First-principles data

[PBEsol] tetragonal ScHf4Zn5 (P4/mmm, #123), W incorporated on the Sc sublattice, on 1 of 4 sublattice sites: density of states within about 0.4 eV of the Fermi level = 0.516 states/eV per atom
[BEEF-vdW] tetragonal YRh2Ga2 (P4/nmm, #129), (100) slab, 4.2 Å thick film: work function = 4.26 eV
[PBEsol] cubic ZnCr2Te4 (Fd-3m, #227), neutral Zn self-interstitial, 28-atom supercell: density of states within about 0.4 eV of the Fermi level = 0.336 states/eV per atom, spin polarisation near the Fermi level = 43.20 %, net spin moment of the cell = 25.03 μB, largest spin moment on one atom = 3.146 μB
[PBEsol] monoclinic Mg2Y6C (C2/m, #12), (001) slab, 22.7 Å thick film: work function = 3.65 eV
[HSE06] rhombohedral Mg4YCu2 (R-3m, #166), (10-11) slab, 8.1 Å thick film: calculated band gap = 0.00 eV
[r2SCAN] orthorhombic Sr2AgGeSi2 (Fmmm, #69), neutral interstitial O atom, 24-atom supercell (remark: doubtful: the average over energy may be far from the value at the Fermi level itself, and can even change the other way): density of states within about 0.4 eV of the Fermi level = 0.214 states/eV per atom
[PBEsol+DMFT] tetragonal NbZn2Ga (P4/mmm, #123), Al incorporated on the Ga sublattice, on 1 of 8 sublattice sites: largest lasting moment of a d shell in the paramagnet = 0.077 μB, largest instantaneous moment of a d shell = 1.726 μB
[r2SCAN] monoclinic Na2Li2RuO4 (C2/m, #12) (remark: not the ground state): lattice constant a = 10.63 Å, lattice constant b = 3.175 Å, lattice constant c = 7.530 Å
[optB88-vdW] Sc6Sn2O, film, in (0001) orientation,, thickness: approx. 10 Å, indexing: ordered cell, substitution: Ga for outermost Sc: density of states within about 0.2 eV of the Fermi level = 0.678 states/eV per atom
[HSE06] Na2LiCoH6 (P-3m1), (11-20) surface, 5.0 Å film: ionization energy = 5.71 eV
[OFR2] cubic CaCu4In (F-43m, #216), neutral interstitial N atom, 24-atom supercell: density of states within about 0.4 eV of the Fermi level = 0.390 states/eV per atom
[r2SCAN] hexagonal TiNiGa (P-62m, #189): volume = 13.6 Å³ per atom; vs lab value: volume 14.08 Å³/atom (diffraction)
[PBEsol] orthorhombic Ca2MnNi3As4 (C222, #21), Bi incorporated on the As sublattice (site 1 of 3), on 1 of 12 sublattice sites: density of states within about 0.4 eV of the Fermi level = 0.518 states/eV per atom, spin polarisation near the Fermi level = 3.54 %, net spin moment of the cell = 10.3 μB, largest spin moment on one atom = 3.212 μB
[optB86b-vdW] cubic BaNbO3, Cs incorporated on the Ba sublattice, on 1 of 8 sublattice sites (remark: doubtful: it includes the strain energy of another functional's geometry): substitution energy = 1.88 eV
[SG4] monoclinic MgIrO4 (P2_1/c, #14), (001) slab, 7.5 Å thick film: calculated band gap = 0.00 eV
[HSEsol] orthorhombic yttrium orthoaluminate (Pmc2_1, #26), (010) slab, 11.3 Å thick film: electron affinity = 1.92 eV
[HSE06] La4Si2Sb (I-42d), Ga substituting for Si, 1 in 8: density of states within about 0.4 eV of the Fermi level = 0.575 states/eV per atom
[HISS] Fe3Ir8 (C2/m), (100) surface, 4.1 Å film: magnetic moment = 1.28 μB per atom
[GAM] tetragonal HfNi4Si2 (P4_2/mnm, #136), Ga incorporated on the Si sublattice, on 1 of 8 sublattice sites: density of states within about 0.4 eV of the Fermi level = 0.760 states/eV per atom
[rev-vdW-DF2] tetragonal TaPd2Cu (P4/mmm, #123), (110) slab, 6.0 Å thick film: calculated band gap = 0.00 eV
[PBEsol] tetragonal Sc2Rh4Pt2B (I4/mmm, #139): formation energy = -0.89 eV per atom
[PBEsol] Ti2ZrRh3 (P4/mmm): density of states within about 0.4 eV of the Fermi level = 0.926 states/eV per atom
[LDA] rhombohedral Cd5Zn2Se7 (R3m, #160): calculated widest gap near the Fermi level = 0.315 eV, calculated gap between filled and empty levels = 0.315 eV
[r2SCAN] hexagonal Mn5Ni (P-62m, #189), Al incorporated on the Ni sublattice, 16.7% Al-doped: density of states within about 0.4 eV of the Fermi level = 1.168 states/eV per atom
[r2SCAN] tetragonal ScPt9Sn2 (P4/mmm, #123), Bi incorporated on the Sn sublattice, on 1 of 4 sublattice sites: density of states within about 0.4 eV of the Fermi level = 0.410 states/eV per atom
[MACE-MPA-0 (machine-learned potential)] trigonal Li2BaCaP2 (P-3m1, #164), neutral Ca monovacancy, vs. pure elements, 54 atoms/cell: formation energy = 1.49 eV
[PBEsol] trigonal Ni2CuIn2 (P-3m1, #164), Co incorporated on the Cu sublattice, on 1 of 6 sublattice sites: density of states within about 0.4 eV of the Fermi level = 0.634 states/eV per atom, spin polarisation near the Fermi level = -13.84 %, largest spin moment on one atom = 1.770 μB
[LDA] LaScO3 (P-6m2), (11-20) surface, 8.9 Å film: electron affinity = 4.38 eV
[PBEsol] monoclinic Hf5TaC6 (C2/m, #12), (010) slab, 9.7 Å thick film (remark: doubtful): density of states within about 0.2 eV of the Fermi level = 0.350 states/eV per atom
[sX-LDA] tetragonal ytterbium oxybromide (P4/nmm, #129), ultrathin sheet, 2-layer: cleavage energy = 0.11 J/m²
[r2SCAN] monoclinic InAl2P2As (Cm, #8), (010) slab, 8.0 Å thick film: ionization energy = 5.77 eV
[r2SCAN] trigonal Ni2AgTe3 (P-3m1, #164): density of states within about 0.4 eV of the Fermi level = 0.301 states/eV per atom